Computed values

orthorhombic ordered Ba₀.₂₅Ca₀.₇₅O (Cmmm, no. 65); PBEsol+D3(BJ); calculated minimum direct band gap: 2.588 eV
monoclinic AlGaTe₃ (P2₁/m, no. 11); HSE06+D3(BJ); calculated minimum direct band gap: 1.125 eV
trigonal ZrSn₂S₄Se₂ (P3m1, no. 156), -1.5% uniaxial strain along [11-20]; r2SCAN meta-GGA; calculated minimum direct band gap: 1.406 eV
tetragonal K₂HgSiSe₄ (I-42m, no. 121); HISS; calculated minimum direct band gap: 3.364 eV
monoclinic LaAlSeS (Pm, no. 6); AM05; calculated minimum direct band gap: 0.828 eV
CaAgAs (P63mc); DFT-LDA; calculated minimum direct band gap: 0.266 eV
Ba3Lu4O9 (R3); HSE06 hybrid DFT; calculated minimum direct band gap: 4.999 eV [experiment: band gap = 5.64 eV (powder, diffuse reflectance)]
monoclinic Sr₂SeS₂ (C2/m, no. 12), on the lattice of Ba2SeS2; r2SCAN meta-GGA; calculated minimum direct band gap: 1.674 eV